At the LAK level, W2MoSi6 [C2/m, no. 12] (remark: doubtful) shows an electronic density of states near the Fermi level (within about 0.2 eV) of 0.063 states/eV per atom. At the DFT-HSE06 level, LaAs [F-43m, no. 216] shows a calculated band gap of 2.00 eV. At the PET-OMAD-S (machine-learned potential) level, SnGe2Se3 [Cm] shows a formation energy per atom of -0.30 eV per atom. At the WC level, MgTe [P6_3mc, no. 186] shows an atomic volume of 34.0 Å³ per atom. According to DFT-r2SCAN, β-PtAl (ε_biax = -0.75% in the (001) plane) has an electronic density of states near the Fermi level (within about 0.2 eV) of 0.318 states/eV per atom, an E(ε) − E(0) of 0.721 meV per atom and a mean in-plane normal stress in the tension-positive convention of -0.494 GPa. According to MS2, parascandolaite (KMgF3) has an atomic volume of 12.8 Å³ per atom. In experiments on KMgF3 (Pm-3m), the volume is 12.70 Å³/atom (diffraction). According to rev-vdW-DF2, Zn2Ge3Cu3O8 [P4mm, no. 99] has an atomic volume of 13.8 Å³ per atom. At the DFT-PBE level, Hg3Sb2 [Pn-3m, no. 224] (fixed Cd3Sb2 cell) (remark: doubtful) shows an electronic density of states near the Fermi level (within about 0.2 eV) of 0.435 states/eV per atom. At the rev-vdW-DF2 level, Ge2SbGaTe5 [P3m1, no. 156] (ε_biax = +0.5% in the (0001) plane) shows an atomic volume of 28.5 Å³ per atom. According to r2SCAN+rVV10, ScB2N3 [Fmm2, no. 42] (fixed AlB2N3 cell) has an electronic density of states near the Fermi level (within about 0.2 eV) of 0.142 states/eV per atom. At the MACE-MPA-0 (machine-learned potential) level, Th2Cu [I4/mcm] (remark: without LO-TO splitting) shows a top zone-centre optical mode of 146 cm^-1. According to DFT-PBEsol, HfZrO4 [Cmmm, no. 65] (remark: doubtful) has a m_e* of 0.84 m_e. At the PBE+D3(BJ) level, 1T-HfSe2 [P-3m1] (-1.5% biaxial strain in the (0001) plane) (remark: without LO-TO splitting) shows a top zone-centre optical mode of 228 cm^-1. At the MACE-MPA-0 (machine-learned potential) level, Mn2Ni3Au3 [P-4m2, no. 115] shows a formation energy per atom of -0.03 eV per atom. At the DFT-PBEsol level, ScCoBC [P4mm, no. 99] shows a formation energy per atom of -0.31 eV per atom. According to DFT-PBE, Cu2Sc3GaO8 [R-3m] (+3% biaxial strain in the (11-20) plane) has a net magnetic moment μ of 0.14 μB per atom. According to DFT-PBEsol, half-Heusler NiScSb [F-43m, no. 216] has a ρ of 6.840 g/cc, an average nearest-neighbor distance ⟨d_NN⟩ of 2.610 Å, a lattice parameter along the a axis of 6.027 Å and an average distance from the Sc site to its 4 nearest neighbors of 2.610 Å. When it is measured, a = 6.065 Å (MgAgAs type (half-Heusler)). According to GFN1-xTB (tight binding), 14H-SiC (ε_biax = -1.2% in the (0001) plane) has a m_e* of 0.64 m_e. As measured, unstrained SiC (phase not stated) has an electron mass of 0.6 m_e (mean value). According to LAK, spinel Mg2VO4 (magnetic ordering: ferromagnetic) (remark: doubtful: the average over energy may be far from the value at the Fermi level itself, and can even change the other way) has an electronic density of states near the Fermi level (within about 0.4 eV) of 0.365 states/eV per atom. According to MACE-MPA-0 (machine-learned potential), Mg3SbBi [P3m1, no. 156] (ε_biax = -1.6% in the (0001) plane) has a lowest Γ-point phonon frequency excluding acoustic modes (imaginary reported as negative) of 56.87 cm^-1. At the DFT-PBEsol level, MnPd2Li [Fm-3m, no. 225] shows an electronic density of states near the Fermi level (within about 0.2 eV) of 0.295 states/eV per atom, an average electron speed at the Fermi level of 6.371 10⁵ m/s, a spin polarisation near the Fermi level of -4.63 % and a maximum local spin moment of 3.787 Bohr magnetons. At the rSCAN level, a sheet of W2S3Se (remark: doubtful) shows an E_vac − E_CBM of 4.17 eV. According to DFT-r2SCAN, a sheet of CuCl2 (+2% equibiaxial in-plane strain) has a net magnetic moment μ of 0.33 μB per atom. At the r2SCAN+rVV10 level, InB2P3 [Fmm2, no. 42] shows a ρ of 3.305 g/cc, an average nearest-neighbor distance ⟨d_NN⟩ of 1.958 Å, a lattice parameter along the a axis of 7.136 Å, a cell length b of 10.62 Å, a unit cell dimension c of 6.084 Å and an average distance from the P site to its 2 nearest neighbors of 1.880 Å.